At the HSE level, caesium selenide(0 1 0) in Fdd2 (film 19.2 angstroms in thickness) shows a calculated band gap of 2.31 eV. At the HISS level, neptunium monosulfide(1 1 0) in Fm-3m (film 9.6 angstroms in thickness) (remark: doubtful: this k-mesh is coarse for a metal) shows a work function of 2.46 eV. At the HSE level, a neutral vacancy on the Y sublattice (V(Y)) (next to 2 Al and 4 Cl) in Y4AlCl5 (yttrium aluminum chloride) in P-1 (vs. pure elements, 30 atoms/cell) (remark: doubtful: it includes the strain energy of another functional's geometry) shows a formation energy of 0.67 eV. According to RS-DDH, a neutral interstitial H atom (H(i)) in NaBaGaF6 (sodium barium gallium fluoride) in P312 (supercell of 27 atoms) has a calculated widest gap near the Fermi level of 8.760 eV, a calculated gap between filled and empty levels of 8.760 eV, a net spin moment of the cell of 1 μB and a largest spin moment on one atom of 0.856 μB. According to r²SCAN, Sr3In3Sn2GeH3 in R3 has a bulk modulus of 41 GPa. At the r2SCAN+SOC level, the (1 0 0) face of Ba2PbF6 (barium lead fluoride) in Immm (film 6.4 angstroms in thickness) (remark: doubtful: it includes the strain energy of another functional's geometry) shows a surface energy of 0.45 J/m2. At the HSE level, Sb substituting for W in NbW3CN3 in P-6m2 (1 in 9) shows a density of states within about 0.4 eV of the Fermi level of 0.245 states/eV per atom. According to CAM-B3LYP, SbNSe in P21/c has a calculated band gap of 3.93 eV. According to PBEsol+D3, 9R perovskite barium metasilicate has an electron effective mass of 0.40 m_e. According to HISS, a neutral vacancy on the O sublattice (V(O)) (site 2 of 2) in CuP2O4H4 in P21/c (supercell of 44 atoms) (remark: doubtful) has a calculated widest gap near the Fermi level of 3.935 eV. At the r²SCAN level, intermetallic Sr2Ag2In(0 1 0) in C2/c (film 12.2 angstroms in thickness) (remark: doubtful: it includes the strain energy of another functional's geometry) shows a surface energy of 0.75 J/m2. At the r2SCAN+rVV10 level, nickel sulfarsenide in Pca21 shows a density of states within about 0.4 eV of the Fermi level of 0.532 states/eV per atom. According to r²SCAN, Nb3HfO8 in Pmmm has a density of states within about 0.4 eV of the Fermi level of 0.422 states/eV per atom. According to GGA-PBEsol, Na at the Sr position (Na(Sr)) in SrAuIn2Ge (strontium gold indium germanide) in I4mm (on 1 of 5 sublattice sites) has a substitution energy of 1.50 eV. According to GGA-PBEsol, Ge at the S position (Ge(S)) in 3R β-CuCNS (on 1 of 8 sublattice sites) has a calculated widest gap near the Fermi level of 1.047 eV and a calculated gap between filled and empty levels of 0.000 eV. Measurements on undoped CuCNS (beta, hexagonal (rhombohedral), R3m) find a band gap of 3.6 eV (powder, UV-visible absorption). At the HSE level, Th2N2S(11-20) in P-3m1 (film 8.0 angstroms in thickness) shows an ionization potential of 4.27 eV.